First-principles data

CsNa2CeCl6 (space group R3)
functional: DFT-PBEsol
volume: 30.1 Å³/atom

Be3Zn3TeSe5 (space group Cm)
functional: DFT-PBEsol
remark: doubtful: it relaxed to a cell whose proportions differ from the given one's by over 8%
volume: 20.5 Å³/atom

D019 WCo3 (space group P63/mmc), -1.5% biaxial strain in the (10-10) plane
functional: CHGNet 0.3.0 (machine-learned potential)
volume: 11.4 Å³/atom
experiment: unstrained WCo3 (P63/mmc): volume = 11.69 Å³/atom (diffraction)

NiO (nickel oxide) (space group R-3m), -2% uniaxial strain along [1-100]
functional: mBEEF
volume: 9.0 Å³/atom
experiment: unstrained NiO (Fm-3m): volume = 9.12 Å³/atom (diffraction)